DFT results

V2Mg2O7 (No. 2), uniaxially strained by +1% along [010] / SevenNet-0 (machine-learned potential) / cell volume per atom: 12.7 A^3/atom [measured: unstrained V2Mg2O7 (P-1): volume = 12.13 Å³/atom (diffraction)]
Ta3ZrMg5 (No. 12), C2/m site ordering, fraction of unlike pairs = 50% / DFT (r2SCAN) / cell volume per atom: 20.5 A^3/atom
AuSr2LiO4 (No. 123) / hybrid DFT (HSE06) / cell volume per atom: 13.9 A^3/atom
Fe3In2Si4 (Cmcm) / DFT (PBEsol) / cell volume per atom: 13.6 A^3/atom
NiCsO2 (No. 63), opposite spins on successive (001) layers / DFT (PBEsol) / cell volume per atom: 21.2 A^3/atom
Al3B5P5As3 (No. 156) / PET-OMAD-S (machine-learned potential) / cell volume per atom: 15.3 A^3/atom
Co5V4P5 (No. 82) / DFT (r2SCAN) / cell volume per atom: 13.1 A^3/atom
chrysene (C18H12), pressurized to 2 GPa / HSE06+D3 / cell volume per atom: 8.4 A^3/atom [measured: C18H12 (C2/c) at ambient pressure: volume = 9.49 Å³/atom (125 K, diffraction)]
Cd4PbSe5 (No. 139) / DFT (r2SCAN) / cell volume per atom: 24.4 A^3/atom
COSe (No. 160) / HSE06+D3(BJ) / cell volume per atom: 23.3 A^3/atom
In4AuPd (No. 123) / hybrid DFT (HSE06) / cell volume per atom: 22.7 A^3/atom
Bi2VZr3Ti3 (No. 189) / HSE12 / cell volume per atom: 20.6 A^3/atom
Zn6AuCuIr4 (No. 12), Immm ordering / DFT (PBEsol) / cell volume per atom: 13.5 A^3/atom
ordered Si0.5Ge0.5 (No. 115), biaxially strained by +0.5% in the (100) plane / DFT (r2SCAN) / cell volume per atom: 21.5 A^3/atom
IrNiGe2 (No. 14), biaxially strained by -0.75% in the (001) plane / PET-OMat-S (machine-learned potential) / cell volume per atom: 14.7 A^3/atom
InZnSiN3 (No. 9) / DFT (r2SCAN) / cell volume per atom: 11.8 A^3/atom
ordered Cd0.25Zn0.75Pt (No. 139) / DFT (PBEsol) / cell volume per atom: 14.7 A^3/atom
GaBNSb (P3m1), at 1.5 GPa / r²SCAN+rVV10 / cell volume per atom: 15.1 A^3/atom
ScMn2Zn4 (I4/mmm) / DFT (r2SCAN) (remark: not the ground state; doubtful: two programs disagree under PBEsol) / cell volume per atom: 15.5 A^3/atom
In3GaSe4 (R3m) / PET-MAD-S 1.6+D3(BJ) (machine-learned potential) / cell volume per atom: 28.0 A^3/atom
Al5W (No. 155), biaxially strained by +2% in the (10-10) plane / r²SCAN+SOC / cell volume per atom: 15.6 A^3/atom
CHCl3 (No. 173), pressurized to 8 GPa / rVV10 / cell volume per atom: 15.0 A^3/atom
Mg6TiO8 (Fm-3m), +1% uniaxial strain along [001] / CAM-B3LYP / cell volume per atom: 9.9 A^3/atom
willemite-type Zn2GeO4, uniaxially strained by -1% along [0001] / PET-OMAD-S+D3(BJ) (machine-learned potential) / cell volume per atom: 13.1 A^3/atom [measured: unstrained Zn2GeO4 (R-3): volume = 13.41 Å³/atom (diffraction)]